First-principles data

According to PET-OMat-S (machine-learned potential), ordered Pt₂Ge₀.₅Si₀.₅ (P4/mmm) (remark: without LO-TO splitting) has a highest phonon wavenumber at q = 0 (without LO–TO splitting) of 372 cm-1.

According to SevenNet-l3i5 (machine-learned potential), Y₄NiGa₃ (Imm2) (remark: without LO-TO splitting) has a highest phonon wavenumber at q = 0 (without LO–TO splitting) of 183 cm-1.

At the PET-OMat-S (machine-learned potential) level, Pu₄BiN₃ (Pm3̄m) (remark: without LO-TO splitting) shows a highest phonon wavenumber at q = 0 (without LO–TO splitting) of 252 cm-1.

According to PET-OMat-S (machine-learned potential), RuPt₂Ni₂Ga₅ (P4mm) (remark: without LO-TO splitting) has a highest phonon wavenumber at q = 0 (without LO–TO splitting) of 237 cm-1.

According to PET-OMat-S (machine-learned potential), NiIn₄ (I4₁/a) (remark: without LO-TO splitting) has a highest phonon wavenumber at q = 0 (without LO–TO splitting) of 179 cm-1.

According to SevenNet-0 (machine-learned potential), Y₄SnPTe₂ (P2/m) (remark: without LO-TO splitting) has a highest phonon wavenumber at q = 0 (without LO–TO splitting) of 294 cm-1.

At the PET-MAD-S 1.6+D3(BJ) (machine-learned potential) level, KNaLiCu3P2 (R3m) (remark: without LO-TO splitting) shows a highest phonon wavenumber at q = 0 (without LO–TO splitting) of 400 cm-1.

According to PBEsol, AuIn3As2S2 (P-4m2) (remark: without LO-TO splitting) has a highest phonon wavenumber at q = 0 (without LO–TO splitting) of 284 cm-1.

According to PET-OMat-S (machine-learned potential), Ta3Cu5 (Cmmm) (remark: doubtful: it relaxed to a cell whose proportions differ from the given one's by over 8%; without LO-TO splitting) has a highest phonon wavenumber at q = 0 (without LO–TO splitting) of 217 cm-1.

According to EAM (force field), TiTa₂W₈ (C2/m) (remark: without LO-TO splitting) has a highest phonon wavenumber at q = 0 (without LO–TO splitting) of 282 cm-1.

According to PBEsol, BaAuZn₂Ga (I4mm) (remark: without LO-TO splitting) has a highest phonon wavenumber at q = 0 (without LO–TO splitting) of 181 cm-1.

At the MACE-MPA-0+D3(BJ) (machine-learned potential) level, C2H6Zn (P21/c) (at 8 GPa) (remark: doubtful: it relaxed to a cell whose proportions differ from the given one's by over 8%; without LO-TO splitting) shows a highest phonon wavenumber at q = 0 (without LO–TO splitting) of 3070 cm-1.

According to PBEsol, ordered Ga₀.₂Al₀.₈N (I4̄) (uniaxial [110] strain of +2%) (remark: without LO-TO splitting) has a highest phonon wavenumber at q = 0 (without LO–TO splitting) of 713 cm-1.

According to PBEsol, Hf5IrGa2 (I4/mmm) (remark: without LO-TO splitting) has a highest phonon wavenumber at q = 0 (without LO–TO splitting) of 204 cm-1.

According to PET-OMat-S (machine-learned potential), Cd₇SSe₅Te (R3m) (remark: without LO-TO splitting) has a highest phonon wavenumber at q = 0 (without LO–TO splitting) of 204 cm-1.

At the PBEsol level, MnAl₆Pb₂ (P6̄2m) (remark: without LO-TO splitting) shows a highest phonon wavenumber at q = 0 (without LO–TO splitting) of 327 cm-1.

According to PBEsol, Mg₂Sc₂Ti (I4/mmm) (remark: without LO-TO splitting) has a highest phonon wavenumber at q = 0 (without LO–TO splitting) of 252 cm-1.

According to PBEsol, InN (+2.25% biaxial (0001) strain at constant perpendicular cell length) (remark: without LO-TO splitting) has a highest phonon wavenumber at q = 0 (without LO–TO splitting) of 528 cm-1. Measurements on InN (F-43m) find a highest zone-centre phonon of 457 cm⁻¹ (film, Raman scattering).

At the PBEsol level, La₂Pd₄Al₃Si (P4̄m2) (remark: without LO-TO splitting) shows a highest phonon wavenumber at q = 0 (without LO–TO splitting) of 303 cm-1.

According to PBEsol, Mo₅Ni (C2/m) (remark: without LO-TO splitting) has a highest phonon wavenumber at q = 0 (without LO–TO splitting) of 251 cm-1.

At the MACE-MPA-0 (machine-learned potential) level, CeInOSe₂ (P4/nmm) (remark: without LO-TO splitting) shows a highest phonon wavenumber at q = 0 (without LO–TO splitting) of 384 cm-1.

According to PET-MAD-S 1.6 (machine-learned potential), gamma-ZrH (P4₂/mmc) (+1.6% biaxial (001) strain at constant perpendicular cell length) (remark: without LO-TO splitting) has a highest phonon wavenumber at q = 0 (without LO–TO splitting) of 1388 cm-1.

According to PET-OMAD-S (machine-learned potential), AgAlPbS₄ (C2) (remark: without LO-TO splitting) has a highest phonon wavenumber at q = 0 (without LO–TO splitting) of 439 cm-1.

According to rVV10, C₈O₄Te₂ (Pnnm) (+3% isotropic strain within the (001) plane) (remark: without LO-TO splitting) has a highest phonon wavenumber at q = 0 (without LO–TO splitting) of 1733 cm-1.

At the HSE06 level, Ru3Ge (Pm-3m) (remark: without LO-TO splitting) shows a highest phonon wavenumber at q = 0 (without LO–TO splitting) of 215 cm-1.

According to MACE-MPA-0 (machine-learned potential), V₄Si₂CN (P3̄m1) (remark: without LO-TO splitting) has a highest phonon wavenumber at q = 0 (without LO–TO splitting) of 458 cm-1.

At the PET-OMat-S (machine-learned potential) level, Hf3Si2O10 (R-3m) (remark: without LO-TO splitting) shows a highest phonon wavenumber at q = 0 (without LO–TO splitting) of 766 cm-1.

According to PET-OMAD-S (machine-learned potential), V7Ir (Im-3m) (remark: without LO-TO splitting) has a highest phonon wavenumber at q = 0 (without LO–TO splitting) of 302 cm-1.

At the HSE06 level, TaCo₂Al₅ (I4/mmm) (remark: without LO-TO splitting) shows a highest phonon wavenumber at q = 0 (without LO–TO splitting) of 401 cm-1.

At the PET-MAD-S 1.6 (machine-learned potential) level, La₂HfRh₄Si₃ (P4̄m2) (remark: without LO-TO splitting) shows a highest phonon wavenumber at q = 0 (without LO–TO splitting) of 335 cm-1.

According to PBEsol, Tl₂AlF₆ (C2/m) (remark: without LO-TO splitting) has a highest phonon wavenumber at q = 0 (without LO–TO splitting) of 551 cm-1.

At the PET-OMat-S+D3(BJ) (machine-learned potential) level, C6H5ClN2 (P-1) (at 2 GPa) (remark: without LO-TO splitting) shows a highest phonon wavenumber at q = 0 (without LO–TO splitting) of 3187 cm-1.